compound, symmetry, functional, result, lab value
RbKBa2Ti2Nb2O12, "Pm, no. 6", r2SCAN meta-GGA, "electronic permittivity 5.05; lowest optical vibration at Γ 96 cm⁻¹; highest vibration at Γ, with the longitudinal shift 832 cm⁻¹; mean frequency of the polar vibrations 228 cm⁻¹", -
Pt5Si3, "C2/m, no. 12", r2SCAN meta-GGA, shear modulus 60 GPa; Young's modulus 160 GPa, -
Bi2SbS3, "P-3m1, no. 164", vdW-DF-cx, volume 26 Å³/atom, -
orthorhombic silicon disulfide, "Ibam, no. 72", r2SCAN meta-GGA, electron-phonon coupling λ with 0.1 electrons per atom in r2SCAN 0.84; logarithmic mean energy of the phonons that couple with 0.1 electrons per atom in r2SCAN 22.3 meV; superconducting temperature by anisotropic theory with 0.1 electrons per atom in r2SCAN 19.7 K; superconducting temperature with 0.1 electrons per atom in r2SCAN 13.2 K, -
MnFePt2, "Pmmm, no. 47", r2SCAN meta-GGA, calculated band gap 0.0 eV, -
ErNiZnSi2, "P4/nmm, no. 129", r2SCAN meta-GGA, phonon-limited resistivity at 300 K along the best direction in r2SCAN 10.96 μΩ cm, -
Na4HgP2, "R-3m, no. 166", G0W0 with spin-orbit coupling, calculated band gap 2.0 eV, -
ZnMo3O7, "R3, no. 146", r2SCANh, volume 11 Å³/atom, -
Cs3Ga2(AsO4)3, Cm, r2SCAN meta-GGA, magnetic moment 0.0 μB/atom, -
2H-MoS2, P63/mmc, r2SCAN+D4, volume 18 Å³/atom, volume = 17.86 Å³/atom (diffraction)
SnGe2Te3, "Cm, no. 8", r2SCAN+rVV10, magnetic moment 0.0 μB/atom, -
Hf3C2N, "P-3m1, no. 164", "r2SCAN, for the best-conducting or the mean polarisation", photon energy at which transitions between bands give an ε2 of 1 for the best-conducting or the mean polarisation 0.58 eV, -